* PbTi₂SnO₆ [No. 123]: LDA hole mass (harmonic mean over directions) 0.383 m_e
* HfZr₃O₈ [No. 12]: r2SCAN (remark: doubtful) hole mass (harmonic mean over directions) 0.708 m_e
* SnSi₆C₇ [No. 160], (112̄0)-plane biaxial strain: -1%: PBE hole mass (harmonic mean over directions) 0.621 m_e, energy relative to the unstrained cell 3.515 meV/atom, mean in-plane stress, positive in tension -4.968 GPa
* In₄Se₃S [No. 156]: LDA (remark: doubtful: the gap is so narrow that the bands may be inverted) hole mass (harmonic mean over directions) 0.088 m_e
* TiSnSi₂O₈ [No. 143], at 4 GPa: PBEsol hole mass (harmonic mean over directions) 2.601 m_e
* Si₃Ge₃N₈ [No. 6]: PBEsol hole mass (harmonic mean over directions) 1.288 m_e
* Pb₂ZrHfO₆ [No. 25], (001)-plane biaxial strain: +1%: r2SCAN (remark: doubtful) hole mass (harmonic mean over directions) 0.624 m_e
* Sc₂GaAlO₆ [No. 8], -1.5% [100] uniaxial strain: optB88-vdW (remark: doubtful) hole mass (harmonic mean over directions) 1.746 m_e
* Ca₄PdO₆ [No. 167]: PBE (remark: doubtful) hole mass (harmonic mean over directions) 1.965 m_e
* InGaO3 [P63/mmc], +0.8% biaxial strain in the (0001) plane: LDA hole mass (harmonic mean over directions) 1.532 m_e, energy relative to the unstrained cell 1.425 meV/atom, mean in-plane stress, positive in tension 2.502 GPa
* Sc₂ReO₅ [No. 85]: PBEsol hole mass (harmonic mean over directions) 1.683 m_e
* rock-salt barium sulfide, (001)-plane biaxial strain: +0.5%: PBE hole mass (harmonic mean over directions) 0.589 m_e
* HfZr₂TiO₈ [No. 111], (001)-plane biaxial strain: +1.5%: SCAN (remark: doubtful) hole mass (harmonic mean over directions) 1.701 m_e
* cubic perovskite calcium hafnate [No. 221]: r2SCAN (remark: doubtful) hole mass (harmonic mean over directions) 1.310 m_e
* MgCaO₂ [No. 166], ε_biax = +2% in the (112̄0) plane, all other strains zero: PBE hole mass (harmonic mean over directions) 0.939 m_e, energy relative to the unstrained cell 8.661 meV/atom, mean in-plane stress, positive in tension 5.491 GPa
* InAlGa₂S₆ [No. 8]: LDA (remark: doubtful) hole mass (harmonic mean over directions) 1.416 m_e
* YInSi₂O₇ [No. 5]: rSCAN hole mass (harmonic mean over directions) 2.480 m_e
* CdZnSe₂ [No. 115]: LDA hole mass (harmonic mean over directions) 0.132 m_e
* Ba₃ZrHf₂O₉ [No. 123], ε_biax = +1% in the (001) plane, all other strains zero: PBEsol (remark: doubtful) hole mass (harmonic mean over directions) 1.221 m_e
* Y₂GeSiO₇ [No. 12]: PBE (remark: doubtful) hole mass (harmonic mean over directions) 2.931 m_e
* lanthanum niobate (LaNbO₄) [No. 31]: PBEsol (remark: doubtful) hole mass (harmonic mean over directions) 3.200 m_e
* BaSrZrSnO6 [P4/nmm]: PBEsol (remark: doubtful) hole mass (harmonic mean over directions) 1.334 m_e
* TiC₃O₈ [No. 65]: PBE (remark: doubtful) hole mass (harmonic mean over directions) 0.828 m_e
* LiLu₄InS₈ [No. 216]: optB88-vdW hole mass (harmonic mean over directions) 0.485 m_e
* vacancy-ordered double perovskite cesium tellurium chloride: GLLB-SC hole mass (harmonic mean over directions) 2.388 m_e
* SnGeSi₂O₈ [No. 35], (001)-plane biaxial strain: -2%: PBEsol hole mass (harmonic mean over directions) 1.329 m_e, energy relative to the unstrained cell 10.41 meV/atom, mean in-plane stress, positive in tension -9.125 GPa
* NaH6TeO6F [R3], -2.4% uniaxial strain along [0001]: PBEsol (remark: doubtful) hole mass (harmonic mean over directions) 5.717 m_e
* cubic cesium lead bromide [No. 221], +1.2% [110] uniaxial strain: rSCAN hole mass (harmonic mean over directions) 0.197 m_e; vs experiment: unstrained CsPbBr3 (Pnma): hole mass 0.26 m_e (angle-resolved photoelectron spectroscopy)
* θ-Al2O3 [C2/m], -0.8% biaxial strain in the (001) plane: LDA hole mass (harmonic mean over directions) 4.094 m_e
* MgCdW2O8 [P2]: MS2 (remark: doubtful) hole mass (harmonic mean over directions) 2.403 m_e
* LuScAl2O6 [R3]: PBEsol (remark: doubtful) hole mass (harmonic mean over directions) 0.982 m_e
* Si2CO6 [C222]: r2SCAN+rVV10 (remark: doubtful) hole mass (harmonic mean over directions) 2.401 m_e